Computed values

crystal  space group  case  functional  remark  mean atomic volume [Å³ per atom]  measured
Cs2LiSbCl6  Fm-3m, cubic  -  DFT-HSE06  -  29.6  -
Mg3InGe8  R-3m, rhombohedral  -  DFT-r2SCAN  -  21.5  -
Rb2TlTaSe4  I-42m, tetragonal  -  TM  -  32.8  -
Sc2CoAl8  P4/mmm, tetragonal  -  MACE-MPA-0 (machine-learned potential)  -  16.5  -
NiCu3  Pm-3m, cubic  -  r2SCAN+rVV10  -  11.0  -
Sc5AuS8  F-43m  -  DFT (LDA)  -  20.7  -
KNa2P  Pmmn, orthorhombic  -  rMS-RPBEl  -  30.1  -
HgSe  P42/mnm  -  DFT-r2SCAN  -  31.1  HgSe (F-43m): volume = 28.15 Å³/atom (diffraction)
BaSr2Pb3Se5S  P1, triclinic  -  DFT-r2SCAN  -  30.8  -
Zr3N  P6322  -  DFT-HSE06  -  18.1  -
VPd3  Pm-3m, cubic  biaxially strained by +0.8% in the (111) plane  MEAM (force field)  not the ground state  14.6  unstrained VPd3 (I4/mmm): volume = 14.34 Å³/atom (diffraction)
ZnAlPS  R3m, rhombohedral  -  SCAN  -  19.9  -